DFT results

r2SCAN+rVV10 run on gallium(II) sulfide (GaS) (space group No. 166), (0001) surface plane finished: semilocal electron affinity = 3.91 eV, semilocal ionisation energy = 5.79 eV; vs measured: GaS (P63/mmc): ionisation energy = 6.5 eV (ultraviolet photoemission in ultrahigh vacuum)
r2SCAN+rVV10 run on germanium telluride (GeTe) (space group No. 62), (100) surface plane finished: semilocal electron affinity = 4.10 eV, semilocal ionisation energy = 4.50 eV; vs measured: GeTe (R3m): electron affinity = 4.2 eV (2e+20 carriers per cm³, from Al-Al2O3-GeTe junction, tunnelling)
r2SCAN+rVV10 run on Be1 Hg1 Se2(110) surface (space group No. 122) finished: semilocal electron affinity = 4.41 eV, semilocal ionisation energy = 5.79 eV
r2SCAN+rVV10 run on InGa3As4 (space group P-43m), (110) surface finished: semilocal electron affinity = 4.32 eV, semilocal ionisation energy = 5.09 eV